Simulation summary

At the GGA-PBEsol level, the (11-20) surface of TiNbRu4Al2 (R-3m) (6.4 Å film) shows a workfunction of 4.7 eV.
At the HSE06@PBE level, As1 Ga3 P2 (11-20) (P3m1, trigonal) (t_film = 3.9 Å) shows an E_vac − E_CBM of 3.4 eV.
At the PET-OMAD-S (machine-learned potential) level, a neutral S self-interstitial (S_i) in Pt1 S1 Se1 (P-3m1, trigonal) (24-atom simulation cell, with respect to the elemental phases) (remark: doubtful: it includes the strain energy of another functional's geometry) shows a ΔE_f of 2.3 eV.
At the GGA-PBEsol level, ordered SnS0.2Se0.8 (11-20) (R-3m, rhombohedral) (t_film = 4.2 Å) shows an E_vac − E_CBM of 3.6 eV.
According to PBE0@PBE, tin oxide (SnO2) (R32, rhombohedral) has a calculated E_g of 4.5 eV. In experiments on SnO2 (P42/mnm), the band gap is 3.7 eV (n-type).
According to GGA-PBEsol, a Co-for-Ir substitution (CoIr) in intermetallic IrCuAl2 (P6_3mc, hexagonal) (1/8 substitution) has a substitution energy of 0.9 eV.
At the GGA-PBE level, CuPt-ordered GaP0.5As0.5 (11-20) (t_film = 4.0 Å) shows a surface formation energy of 0.6 J/m^2.
According to GGA-PBEsol, a Bi-for-Pb substitution (BiPb) in lead zirconium titanium oxide (Pb2ZrTiO6) (Pmm2, orthorhombic) (dopant: Bi, 12.5%) (remark: doubtful: the moment doesn't fit the electron count, so bands are partly filled on this k-mesh) has a net μ_spin per cell of 0.700 Bohr magnetons and a maximum local spin moment of 0.177 Bohr magnetons.
According to r²SCAN, perovskite NaSbO3 has an average volume per atom of 11 Å³ per atom. In the lab, NaSbO3 (Pnma) shows a volume of 11.21 Å³/atom (diffraction).
At the PBE+D3(BJ) level, a neutral C self-interstitial (C_i) in 3C-SiC (F-43m, cubic) (54 atoms/cell) (remark: doubtful: the moment doesn't fit the electron count, so bands are partly filled on this k-mesh) shows a net μ_spin per cell of 0.963 Bohr magnetons and a maximum local spin moment of 0.164 Bohr magnetons.
At the LDA level, Ge2 In1 O7 Sc1 (C2, monoclinic) shows a hole effective mass (harmonic mean over directions) of 1.512 m_0.
At the HSE03 level, Ag1 Br1 Cl3 Li3 (1 0 0) (I4mm, tetragonal) (t_film = 12.9 Å) shows a calculated lowest direct band-gap energy E_dir of 4.620 eV.
At the GGA-PBE level, B1 LuSe (1 1 0) (t_film = 3.9 Å) shows a workfunction of 3.0 eV.
According to r²SCAN, ordered Si0.5Ge0.5O2 (1 0 0) (P-42_1m, tetragonal) (t_film = 8.7 Å) has an E_vac − E_CBM of 5.4 eV.
At the MACE-MPA-0+D3(BJ) (machine-learned potential) level, Ge1 N1 Na1 O1 (Pca2_1, orthorhombic) shows an average volume per atom of 13 Å³ per atom.
At the GGA-PBE level, intermetallic BaSn (1 0 0) (Cmcm, orthorhombic) (t_film = 10.7 Å) shows an average nearest-neighbor distance ⟨d_NN⟩ of 3.273 Å, a vertical distance between the film's topmost and bottommost nuclei of 8.167 Å and a minimum nearest-neighbour distance of 2.923 Å.